Computed values

SevenNet-0 (machine-learned potential) run on Cu2InGaO4 (P-3m1), Pb substituting for Ga, 1 in 4 finished: energy of substitution = 2.38 eV
DFT-PBEsol run on HfTi2Nb3N6 (C2/m) finished: average distance d_avg from N to the 6 nearest atoms = 2.176 Å
DFT (LDA) run on W2Se3Te (Pmn2_1) finished: calculated bandgap energy = 0.83 eV
DFT-PBEsol run on wurtzite GaP finished: unit cell dimension a = 3.831 Å, lattice parameter c = 6.314 Å, crystal density = 4.167 g/cm^3, nearest-neighbor distance averaged over all atoms = 2.351 Å, shortest interatomic contact = 2.351 Å [experiment: GaP (P63mc): a = 3.842, c = 6.335 Å (nanostructure, synchrotron X-ray diffraction); GaP (zincblende, F-43m): density = 4.14 g/cm³ (300 K)]
GLLB-SC run on zinc-blende InP (F-43m), (1 1 0)-oriented surface, t_film = 4.2 Å finished: calculated bandgap energy = 3.04 eV [experiment: bulk InP (zincblende, F-43m): band gap = 1.34 eV (300 K)]
DFT-PBE run on ZrAgGe (I4/mmm), (0 0 1)-oriented surface, t_film = 14.3 Å finished: average DOS within approximately ±0.2 eV of the Fermi level = 0.481 states/eV per atom
DFT-PBE run on Zr12MnNiTe4 (P-62m) finished: heat of formation = -0.56 eV per atom
DFT-PBEsol run on HfVO4 (P2_1), (0 0 1)-oriented surface, t_film = 9.9 Å finished: nearest-neighbor distance averaged over all atoms = 1.950 Å, extent of the slab's atomic coordinates along the surface normal = 9.198 Å, shortest interatomic contact = 1.883 Å
PBE0 run on BiSb3STe5 (Cm) finished: calculated bandgap energy = 0.79 eV
DFT-PBEsol run on CaAl2Si2 (P-3m1), (11-20) surface, 6.2 Å film finished: nearest-neighbor distance averaged over all atoms = 2.574 Å, extent of the slab's atomic coordinates along the surface normal = 4.507 Å, shortest interatomic contact = 2.456 Å
DFT-PBE run on Fe2PtPd (P4/mmm), (110) surface, 3.8 Å film finished: surface energy γ = 1.89 J m⁻²
DFT-r2SCAN run on AlGaAsSb (Pm) finished: atomic volume = 26.0 Å³/atom
DFT-PBE run on B2 CoGa (Pm-3m) finished: unit cell dimension a = 2.891 Å, crystal density = 8.845 g/cm^3, nearest-neighbor distance averaged over all atoms = 2.503 Å, shortest interatomic contact = 2.503 Å [experiment: a = 2.883 Å (diffraction)]
DFT-PBEsol run on PbSc2SnO6 (R3) finished: heat of formation = -2.49 eV per atom
DFT (LDA) run on Pb3Sn2Se2Te3 (Imm2), (0 1 0)-oriented surface, t_film = 6.3 Å (remark: doubtful: it includes the strain energy of another functional's geometry) finished: surface energy γ = 0.29 J m⁻²
PBE+D3(BJ) run on InS (C2/m), neutral sulfur-on-indium antisite, +1% biaxial (001) strain, 36-atom supercell, In-rich conditions finished: E_f = 3.60 eV
DFT-PBEsol run on MgHgSe2 (P-4m2) (remark: doubtful) finished: mean electronic dielectric constant ε_∞ = 8.652, static refractive index n(0) averaged over directions = 2.941
DFT-r2SCAN run on Zr8S12TeSe3, sheet finished: E_vac − E_CBM = 5.26 eV
MEAM (force field) run on PtCu4 (Immm) (remark: without LO-TO splitting) finished: highest Γ-point phonon frequency = 205 1/cm
DFT-PBEsol run on Al6AsP2Sb3 (Cm), (0 1 0)-oriented surface, t_film = 18.6 Å finished: nearest-neighbor distance averaged over all atoms = 2.452 Å, extent of the slab's atomic coordinates along the surface normal = 17.68 Å, shortest interatomic contact = 2.334 Å
PW91 run on AuBe5-type ZrNi5, nickel-site gold (16-fold site), 1/20 substitution (remark: doubtful) finished: average DOS within approximately ±0.4 eV of the Fermi level = 0.987 states/eV per atom
PBE+D3(BJ) run on InGaS2 (P-6m2), gallium-site zinc, 1/8 substitution (remark: doubtful) finished: mean dopant-site bond length (CN = 4) = 2.378 Å
DFT (LDA) run on TiCoCuAl (Pmm2), (1 1 0)-oriented surface, t_film = 4.4 Å finished: workfunction = 4.73 eV
SevenNet-0 (machine-learned potential) run on Zr2Ta5C7 (C2/m), F substituting for C (site 3 of 4), 1 in 21 finished: energy of substitution = -1.52 eV
PET-OMat-S (machine-learned potential) run on TiNb3Al2C2 (P3m1), B substituting for C (next to 3 Nb and 3 Ti), 1 in 8 finished: energy of substitution = 0.93 eV
DFT-PBE run on β-FeB, neutral iron monovacancy, supercell size: 32 atoms finished: average outward displacement of the defect's nearest neighbors = -0.040 Å, largest displacement of a host atom = 0.093 Å
PET-MAD-S 1.6 (machine-learned potential) run on HfSbCl (P3m1) (remark: doubtful: it includes the strain energy of another functional's geometry) finished: heat of formation = -0.94 eV per atom
DFT-PBE run on In2GaP3 (P3m1) finished: unit cell dimension a = 4.106 Å, lattice parameter c = 10.07 Å
r2SCAN+SOC run on Hf2CN (P-3m1), (10-10)-oriented surface, t_film = 5.5 Å (remark: doubtful: it includes the strain energy of another functional's geometry) finished: surface energy γ = 2.62 J m⁻²
PBE+D3(BJ) run on Sb4S3Te3 (Cm), sheet, 1 layer finished: nearest-neighbor distance averaged over all atoms = 2.750 Å, out-of-plane distance between the outermost atoms = 7.486 Å, unit cell dimension a = 4.059 Å, lattice parameter b = 6.984 Å
BLYP run on Cd4TeSe3 (P-43m) finished: atomic volume = 32.4 Å³/atom
DFT-PBEsol run on ThGeSe (I4/mmm), neutral thorium monovacancy, supercell size: 30 atoms (remark: doubtful) finished: average DOS within approximately ±0.4 eV of the Fermi level = 0.373 states/eV per atom